DFT results

Task: estimate the SG4 result for Ag₂HgGeTe₄ (I4̄, #82) (-1.5% biaxial strain parallel to (001)).
Answer: E(ε) − E(0) 1.735 meV atom⁻¹ and average in-plane normal stress (+ tensile, − compressive) -0.598 GPa

Q: What does HLE16 give for α-platinum(IV) oxide (P6₃mc, #186) (+2% biaxial strain parallel to (0001))?
A: The calculated bandgap is 1.2 eV.
As measured, PtO2 (P-3m1) has a band gap of 1.3 eV (film, optical).

Task: estimate the DFT (PBEsol) result for Ti₂AgNiAl₂ (P6̄m2, #187).
Answer: lowest zone-center optical phonon frequency (negative if imaginary) 92.31 1/cm

Q: What does r2SCAN meta-GGA give for PNO (I212121) (-3% biaxial strain in the (010) plane, other dimensions held)?
A: The mean nearest-neighbour distance is 1.567 angstrom, the shortest N–X distance (X in the first shell) is 1.559 angstrom and the maximum distance from N to its first-shell neighbors is 1.559 angstrom.

Task: estimate the r2SCAN meta-GGA result for NbCr₂ (I4₁/amd, #141).
Answer: volume 14 Å³/atom
Experimentally, NbCr2 (Fd-3m) has a volume of 14.13 Å³/atom (diffraction).

Task: estimate the DFT-LDA result for Mg₂Cd₂Zn₂Se₃S₃ (P1, #1).
Answer: formation energy -0.9 eV/atom

Q: What does r2SCAN meta-GGA give for TaWGeSi3 (P4mm)?
A: The volume is 14 Å³/atom.

Task: estimate the DFT (PBEsol) result for GaSiO₃ (P3̄1m, #162) (remark: without LO-TO splitting).
Answer: top zone-centre optical mode 797 1/cm

Q: What does rSCAN give for diamond cubic tin?
A: The N(E) within ~0.2 eV of E_F is 0.030 states/eV per atom.

Q: What does HSE06 hybrid DFT give for CaIn₂SiGe (C2/m, #12)?
A: The volume is 25 Å³/atom.

Q: What does DFT (PBEsol) give for BaAgBi (P63/mmc)?
A: The lowest zone-center optical phonon frequency (negative if imaginary) is 29.69 1/cm.

Task: estimate the rVV10 result for InSbS₄ (P2/m, #10) (-1% axial strain in the [010] direction).
Answer: lowest zone-center optical phonon frequency (negative if imaginary) 64.24 1/cm

Q: What does DFT (PBEsol) give for AgZn3InS5 (P1) (at 3 GPa)?
A: The lowest zone-center optical phonon frequency (negative if imaginary) is 42.47 1/cm.

Q: What does r2SCAN meta-GGA give for Y₆WO₁₂ (R3̄, #148)?
A: The calculated bandgap is 3.5 eV.

Task: estimate the M06 result for BeZnTe₂ (Pmc2₁, #26).
Answer: calculated bandgap 3.2 eV

Task: estimate the r²SCAN+D3(BJ) result for KAlTe₂ (I4/mcm, #140).
Answer: volume 32 Å³/atom

Q: What does PET-OMAD-S+D3(BJ) (machine-learned potential) give for orthorhombic mercury oxide (under +3.38% shear between [100] and [001]) (remark: without LO-TO splitting)?
A: The top zone-centre optical mode is 576 1/cm.

Q: What does evGW@r²SCAN give for ordered In₀.₇₅Al₀.₂₅As (Pmm2, #25)?
A: The calculated smallest direct gap is 0.841 eV.

Task: estimate the DFT (PBEsol) result for MgHgZnSe3 (P3m1) (remark: doubtful: the gap is so narrow that the bands may be inverted).
Answer: CBM effective mass 0.04 m_0

Q: What does HSE06 hybrid DFT give for LiInMn₂Sn₂ (Imma, #74)?
A: The formation energy is -0.1 eV/atom.

Q: What does r2SCAN meta-GGA give for CaIn₂P₂ (R3̄m, #166)?
A: The formation energy is -0.8 eV/atom.

Q: What does HISS give for LiAgTa₂Se₆ (R3, #146)?
A: The calculated bandgap is 1.4 eV.

Q: What does r2SCAN meta-GGA give for ordered In₀.₄Al₀.₆N (R3̄m, #166) (2.5 GPa) (remark: without LO-TO splitting)?
A: The top zone-centre optical mode is 756 1/cm.

Q: What does DFT-LDA give for ordered ZnSe₀.₅Te₀.₅ (P4̄m2, #115) (+0.5% axial strain in the [001] direction)?
A: The volume is 24 Å³/atom.